crystal  space group  case  experimental value  method  remark  result
Si2GeSn  P3m1  Sb substituting for Sn, 1 in 9  -  SevenNet-l3i5 (machine-learned potential)  -  ΔE_sub 0.19 eV
InAlO3  C2/m  (100) surface, 12.6 Å film  -  DFT-PBE  -  EA 4.06 eV
NbZrC2  R-3m, #166  neutral carbon self-interstitial, cell size N_atoms = 28  -  DFT (r2SCAN)  doubtful: the result may have an error that comes from the set-up or the analysis  maximum host-atom displacement 1.447 Å
chalcopyrite copper gallium diselenide(110) surface  I-42d, #122  5.9 Å thick film  -  WC  -  IP 5.35 eV
Al3In(110) surface  Pmmm, #47  7.2 Å thick film  -  DFT-PBE  -  mean NN distance 2.896 Å; film thickness measured between the outermost atomic centers 5.446 Å; minimum nearest-neighbour distance 2.808 Å
Al2PSb  P-4m2, #115  germanium on the aluminum site, 1 in every 16 substituted  -  DFT-PBE  doubtful: the moment doesn't fit the electron count, so bands are partly filled on this k-mesh  total spin moment m_s of the cell 0.856 μ_B; largest atomic spin magnetic moment 0.077 μ_B
InGaPAs  Cm  neutral P-on-As antisite (next to 1 Ga and 3 In), 36-atom cell  -  HSEsol  -  calculated largest spacing between adjacent energy levels near the Fermi level 0.929 eV; calculated HOMO-LUMO gap 0.929 eV
NiPtSi2  Pmn21, #31  -  -  DFT (LDA)  -  calculated energy gap 0.00 eV
Ba5Ge3  P4/ncc, #130  -  a = 8.519, c = 16.554 Å (298 K, diffraction)  DFT-PBEsol  -  cell length a 8.434 Å; lattice constant c 16.42 Å
platinum(II) sulfide  -  (101)-oriented film, thickness ~9 Å, O replacing the outermost S atoms  -  SCAN  -  IP 5.40 eV
ReSTe(001) surface  F-43m, #216  5.1 Å thick film  -  DFT-PBE  -  specific surface energy 0.51 J/m²
WTaCN  Pmm2, #25  -  -  DFT-PBE  -  electronic density of states near the Fermi level (within about 0.4 eV) 0.099 states/eV per atom; Hill-averaged shear modulus G_H 257.0 GPa; Hill Young's modulus E_H 622.4 GPa; ν (Hill average) 0.211